## trigonal Cu$_5$MgS$_5$Se (#156), -1.5% biaxial strain in the (0001) plane
r²SCAN results
cell length a: 3.681 angstrom
lattice constant c: 18.64 angstrom
density: 4.412 g/cm^3
average nearest-neighbor distance: 2.257 angstrom
minimum distance from Mg to its nearest neighbors: 2.361 angstrom
distance from Mg to its farthest first-shell neighbor: 2.444 angstrom

## orthorhombic S$_8$O (cyclooctasulfur monoxide) (#29)
r2SCAN+D3(BJ) results
cell length a: 13.17 angstrom
lattice constant b: 7.995 angstrom
lattice constant c: 7.912 angstrom
density: 2.173 g/cm^3
average nearest-neighbor distance: 1.892 angstrom
minimum distance from S to its nearest neighbors: 1.478 angstrom
measured: a = 13.197, b = 7.973, c = 8.096 Å (diffraction, on the paper's own axes), density 2.13 g/cm³

## monoclinic Br$_6$MnRu (#12), -2.4% biaxial strain in the (010) plane
r2SCAN+rVV10 results
cell length a: 6.278 angstrom
lattice constant b: 11.40 angstrom
lattice constant c: 6.255 angstrom
density: 5.016 g/cm^3
average nearest-neighbor distance: 2.489 angstrom
minimum distance from Br to its nearest neighbors: 2.438 angstrom

## AgC2N3 (Pnma), at 8 GPa
r²SCAN results
cell length a: 15.94 angstrom
lattice constant b: 3.115 angstrom
lattice constant c: 5.579 angstrom
density: 4.169 g/cm^3
average nearest-neighbor distance: 1.344 angstrom
minimum distance from C to its nearest neighbors: 1.168 angstrom
measured: AgC2N3 (Pnma): a = 16.133, b = 3.612, c = 5.983 Å (diffraction, on the paper's own axes)

## tetragonal Al$_4$Ni (#87), -1.2% biaxial strain in the (001) plane
r²SCAN results
cell length a: 6.026 angstrom
lattice constant c: 3.867 angstrom
density: 3.940 g/cm^3
average nearest-neighbor distance: 2.650 angstrom
minimum distance from Al to its nearest neighbors: 2.647 angstrom
distance from Al to its farthest first-shell neighbor: 2.769 angstrom

## CsCl-type cobalt monosilicide (#221), spins ferromagnetic
GGA-PBEsol results
cell length a: 2.762 angstrom
density: 6.855 g/cm^3
average nearest-neighbor distance: 2.392 angstrom
measured: CoSi (cubic, P213): density 6.65 g/cm³

## L12 TiPd3 (Pm-3m), +2.4% biaxial strain in the (111) plane
r²SCAN results
cell length a: 3.935 angstrom
density: 10.01 g/cm^3
average nearest-neighbor distance: 2.746 angstrom
minimum distance from Pd to its nearest neighbors: 2.746 angstrom
distance from Pd to its farthest first-shell neighbor: 2.819 angstrom
relative change in the (111) interplanar spacing: -1.590 %
measured: unstrained TiPd3 (Pm-3m): a = 3.82 Å (diffraction)

## rhombohedral Li$_2$NaRh$_3$S$_6$ (#148), +1.6% uniaxial strain along [0001]
HSE results
cell length a: 6.142 angstrom
lattice constant c: 18.27 angstrom
density: 4.490 g/cm^3
average nearest-neighbor distance: 2.461 angstrom
minimum distance from S to its nearest neighbors: 2.368 angstrom
distance from S to its farthest first-shell neighbor: 2.772 angstrom

## trigonal C$_5$NNb$_6$ (#162)
r²SCAN results
cell length a: 5.357 angstrom
lattice constant c: 5.366 angstrom
density: 7.865 g/cm^3
average nearest-neighbor distance: 2.227 angstrom

## Ta5Nb (P-3m1)
r²SCAN results
cell length a: 4.683 angstrom
lattice constant c: 5.714 angstrom
density: 15.26 g/cm^3
average nearest-neighbor distance: 2.847 angstrom
minimum distance from Nb to its nearest neighbors: 2.857 angstrom
distance from Nb to its farthest first-shell neighbor: 2.857 angstrom

## MgVO2 (C2/m)
GGA-PBEsol results
cell length a: 4.933 angstrom
lattice constant b: 3.002 angstrom
lattice constant c: 5.307 angstrom
density: 4.794 g/cm^3
average nearest-neighbor distance: 2.061 angstrom
conventional-cell β: 109.0 deg

## tetragonal In$_4$SbSe$_3$ (#139), +0.5% biaxial strain in the (001) plane
r²SCAN results
cell length a: 5.955 angstrom
lattice constant c: 11.73 angstrom
density: 6.531 g/cm^3
average nearest-neighbor distance: 2.918 angstrom
minimum distance from Se to its nearest neighbors: 2.880 angstrom
distance from Se to its farthest first-shell neighbor: 2.978 angstrom

## cubic Fe$_2$MnPd (#225), at 20 GPa
GGA-PBEsol results
cell length a: 5.648 angstrom
density: 10.07 g/cm^3
average nearest-neighbor distance: 2.446 angstrom
minimum distance from Pd to its nearest neighbors: 2.446 angstrom
distance from Pd to its farthest first-shell neighbor: 2.446 angstrom

## cubic AuIn$_2$ (#225), -0.75% uniaxial strain along [111]
r²SCAN results
cell length a: 6.572 angstrom
density: 9.982 g/cm^3
average nearest-neighbor distance: 2.838 angstrom
minimum distance from In to its nearest neighbors: 2.838 angstrom
distance from In to its farthest first-shell neighbor: 2.849 angstrom
mean transverse normal strain: 0.300 %
measured: unstrained AuIn2 (Fm-3m): density 10.3 g/cm³; unstrained AuIn2 (fluorite, Fm-3m): a = 6.502 Å

## monoclinic As$_2$Bi$_3$La$_6$Sb (#12), -1% biaxial strain in the (010) plane
r²SCAN results
cell length a: 19.80 angstrom
lattice constant b: 4.611 angstrom
lattice constant c: 9.103 angstrom
density: 7.117 g/cm^3
average nearest-neighbor distance: 3.159 angstrom
minimum distance from Bi to its nearest neighbors: 3.237 angstrom

## CaAgTeF (P4/nmm)
HSE results
cell length a: 4.174 angstrom
lattice constant c: 9.656 angstrom
density: 5.814 g/cm^3
average nearest-neighbor distance: 2.656 angstrom
minimum distance from Ca to its nearest neighbors: 2.417 angstrom
distance from Ca to its farthest first-shell neighbor: 2.417 angstrom